ordered BaZr0.5Ti0.5O3 (P4mm, tetragonal), +3% biaxial strain in the (001) plane, other dimensions held by DFT (PBEsol) → mean distance to the nearest neighbour 2.164 Å, shortest distance from Zr to its first shell of neighbours 2.068 Å, longest distance from Zr to its first shell of neighbours 2.151 Å
NbRuCoAg (Pmmm) by DFT (PBEsol) → lattice constant a 3.578 Å, lattice constant b 3.881 Å, lattice constant c 4.059 Å, density 10.63 g/cm³, mean distance to the nearest neighbour 2.639 Å
ZrN (zirconium mononitride) (P63/mmc, hexagonal), -1% biaxial strain in the (11-20) plane by DFT (PBEsol) → volume 11.6 Å³ per atom [experiment: unstrained ZrN (Fm-3m): volume 11.99 Å³/atom (diffraction)]
rutile germania by DFT (PBEsol) → elastic constant C44 142.2 GPa, Poisson's ratio (Hill average) 0.257, longitudinal speed of sound in a polycrystal 8.152 km/s, transverse speed of sound in a polycrystal 4.659 km/s, elastic Debye temperature 729.7 K [experiment: C44 161.5 GPa (single crystal, ultrasonics), Poisson's ratio 0.256 (rutile, 293 K, Hill average of single-crystal elastic constants, ultrasonic pulse), longitudinal speed of sound 8.56 km/s (rutile, 298 K), transverse speed of sound 4.9 km/s (rutile, 298 K), Debye temperature 870 K (tetragonal)]
epsilon-Ag3Sn, -1.6% biaxial strain in the (001) plane by PET-OMAD-S (machine-learned potential) → energy relative to the unstrained cell 3.422 meV/atom, mean in-plane stress, positive in tension -1.816 GPa
CsSnClI2 (Pmmm, orthorhombic) by revPBE → formation energy -1.09 eV per atom
ordered CdS0.5Se0.5 (R3m, rhombohedral), +1.5% biaxial strain in the (0001) plane, other dimensions held by DFT (PBEsol) (remark: without LO-TO splitting) → highest zone-center phonon frequency 253 cm⁻¹
WReSe4 (P-6m2, hexagonal) by DFT (PBE) → net magnetic moment 0.06 μB per atom